Calculated properties

Ba$_{2}$CuAgSb$_{2}$ [P-6m2] (-1% uniaxial strain along [11-20]) was studied in PBEsol, where its volume equals 29 A^3/atom.
Within r2SCAN, Fe$_{3}$CoN$_{4}$ [P-43m] is found to have a volume of 9 A^3/atom.
Mn4CuAl5 [P4/mmm] was studied in PBEsol, where its volume equals 13 A^3/atom.
Within MACE-MPA-0 (machine-learned potential), KNaZnO$_{2}$ [C2/m] is found to have a volume of 16 A^3/atom. Experiment gives KNaZnO2 (P21/c) a volume of 15.13 Å³/atom (diffraction).
Within PBEsol, Ba2SrCu3As3 [R32] (R32 order with 67% unlike pairs) is found to have a volume of 23 A^3/atom.
Within PBEsol, BaPdSb$_{2}$ [Cmcm] is found to have a volume of 27 A^3/atom.
Within PBEsol+D3(BJ), C$_{8}$H$_{12}$S$_{4}$ [P-1] is found to have a volume of 10 A^3/atom.
Within HSE06, MnIr2Al4 [R-3m] is found to have a volume of 15 A^3/atom.
Li$_{2}$SrGeSe$_{4}$ [I-42m] (at 1.5 GPa) was studied in HSE06, where its volume equals 23 A^3/atom.
Pb$_{3}$Zn$_{3}$S$_{2}$Se$_{4}$ [P-3m1] was studied in SevenNet-l3i5 (machine-learned potential), where its volume equals 23 A^3/atom.
Within EAM (force field), TaW$_{7}$ [C2/m] (-1.6% uniaxial strain along [100]) is found to have a volume of 16 A^3/atom.
SnCu$_{2}$SbBi$_{2}$ [Cm] was studied in PBEsol, where its volume equals 24 A^3/atom.
MoRu$_{2}$Ni [P4/mmm] was studied in PBEsol, where its volume equals 13 A^3/atom.
HfZr3Pb2As2 [P3m1] was studied in HSE06, where its volume equals 22 A^3/atom.
Y$_{3}$AsO$_{6}$ [R-3] was studied in vdW-DF2, where its volume equals 15 A^3/atom.
Within BEEF-vdW, Ba$_{6}$NiZn [P-31c] is found to have a volume of 52 A^3/atom.